Calculated properties

We ran PET-OMat-S (machine-learned potential) on Cs3CrF6 (Fm-3m, No. 225) and found that its volume is 22.1 Å3/atom.
We ran PBEsol on CuAg3Ge2S6 (P1, No. 1) and found that its volume is 20.6 Å3/atom.
When Y4Zn3Al (R-3m) is calculated with PET-MAD-S 1.6 (machine-learned potential), the volume is 22.9 Å3/atom.
We ran SevenNet-0 (machine-learned potential) on Pt5Ag4 (I4/mmm, No. 139) and found that its volume is 16.4 Å3/atom.
When η-AuSn4 (Ccce, No. 68) is calculated with r2SCAN, the volume is 25.5 Å3/atom. When AuSn4 (Aea2) is measured, the volume is 24.84 Å³/atom (diffraction).
When Mg2SeTe (P3m1) is calculated with PBEsol, the volume is 29.6 Å3/atom.
We ran HISS on Li2InSbSe4 (I-4m2, No. 119) and found that its volume is 22.0 Å3/atom.
When Zr6TeSe5 (P-62m, No. 189) is calculated with PET-OMat-S (machine-learned potential), the volume is 20.7 Å3/atom.
We ran PBEsol on Na2HgSnSe4 (I-42m) and found that its volume is 24.8 Å3/atom.
We ran r2SCAN on BiInO3 (Pnma) and found that its volume is 13.8 Å3/atom. In the lab, it shows a volume of 13.99 Å³/atom (diffraction).
When CaRh2GeP (I4mm, No. 107) is calculated with SevenNet-0 (machine-learned potential), the volume is 17.3 Å3/atom.
We ran HSE06 on Sr3Zn3SiGe2 (R32, No. 155) and found that its volume is 24.9 Å3/atom.
We ran MACE-MPA-0 (machine-learned potential) on SrCa5HfO8 (Immm) and found that its volume is 15.3 Å3/atom.
When Sr4Pt2Cd6AlGa7 (I-42m) is calculated with HSE06, the volume is 23.1 Å3/atom.
We ran PET-OMat-S (machine-learned potential) on MnGaSi (I4/mmm, No. 139) and found that its volume is 13.6 Å3/atom.
We ran r2SCAN on ScAuAl (P-62c) and found that its volume is 18.4 Å3/atom.
When Be2CuGaSe4 (I-42m, No. 121) is calculated with PBEsol, the volume is 19.3 Å3/atom.
We ran r2SCAN on Ba2SnTe3 (P-3m1, No. 164) and found that its volume is 40.2 Å3/atom.
When CaMgF4 (P4/mmm, No. 123) is calculated with PBEsol, the volume is 11.7 Å3/atom.
When Ag2CdSiS3Se (Cm, No. 8) is calculated with MACE-MPA-0+D3(BJ) (machine-learned potential), the volume is 22.8 Å3/atom.
When AuSnSb (P213) is calculated with r2SCAN, the volume is 24.9 Å3/atom.
We ran PET-MAD-S 1.6 (machine-learned potential) on Ba2ZnNAs (P2_1/m, No. 11) and found that its volume is 26.0 Å3/atom.
When LuB12 (Fm-3m, No. 225) is calculated with PET-OMat-S (machine-learned potential), the volume is 8.0 Å3/atom.
We ran EAM (force field) on Ni3W (Pm-3m, No. 221) and found that its volume is 11.7 Å3/atom.
We ran r²SCAN+SOC on Ir2Rh (P-3m1, No. 164) and found that its volume is 14.1 Å3/atom.
We ran MACE-MPA-0 (machine-learned potential) on Ga2SiO5 (Cmcm, No. 63) and found that its volume is 10.3 Å3/atom.
When LaYGa2O6 (R32) is calculated with SevenNet-0 (machine-learned potential), the volume is 11.8 Å3/atom.
We ran PBEsol on YAgAl4Ge2 (R-3m, No. 166) and found that its volume is 19.5 Å3/atom.
When Zr2AsN (P4/mmm, No. 123) is calculated with PET-OMat-S (machine-learned potential), the volume is 16.6 Å3/atom.
We ran PET-OMat-S (machine-learned potential) on HfCoAl (P-62m) and found that its volume is 15.4 Å3/atom.
We ran r2SCAN on ZrRhAu (I4mm) and found that its volume is 17.6 Å3/atom.
When ZrTi3Pt4Pd8 (I4/mmm, No. 139) is calculated with HSE06, the volume is 15.0 Å3/atom.